{"compound": "trigonal cadmium zinc sulfide (CdZnS2)", "space_group": "P3m1", "system": "P3m1 chemical order, 12% hetero-pairs", "method": "GGA-PBE", "average volume per atom [Å^3/atom]": 23}
{"compound": "monoclinic scandium ruthenium iron oxide (Sc2RuFeO6)", "space_group": "C2/m", "method": "GGA-PBEsol", "remark": "doubtful", "average volume per atom [Å^3/atom]": 11}
{"compound": "B2 ZnAg", "system": "(001) in-plane biaxial strain of -0.75%", "method": "PET-OMat-S (machine-learned potential)", "average volume per atom [Å^3/atom]": 16, "measured": "unstrained ZnAg (Pm-3m): volume = 15.72 Å³/atom (diffraction)"}
{"compound": "rhombohedral gallium aluminum oxide (GaAlO3)", "space_group": "R-3", "system": "external pressure of 1.5 GPa", "method": "GGA-PBEsol", "average volume per atom [Å^3/atom]": 9}
{"compound": "lithium niobite (NbLiO2)", "system": "under uniaxial strain of -2.4% in the [0001] direction", "method": "CHGNet 0.3.0 (machine-learned potential)", "average volume per atom [Å^3/atom]": 10, "measured": "unstrained NbLiO2 (P63/mmc): volume = 9.66 Å³/atom (diffraction)"}
{"compound": "LaYHf2O7", "space_group": "Imma", "system": "-0.5% biaxial strain in the (100) plane", "method": "SevenNet-l3i5 (machine-learned potential)", "average volume per atom [Å^3/atom]": 14}
{"compound": "monoclinic thallium iron fluoride (TlFeF4)", "space_group": "C2/c", "method": "PBE+U", "average volume per atom [Å^3/atom]": 16}
{"compound": "cubic potassium tungsten chloride (K2WCl6)", "space_group": "Fm-3m", "method": "GGA-PBEsol", "average volume per atom [Å^3/atom]": 25}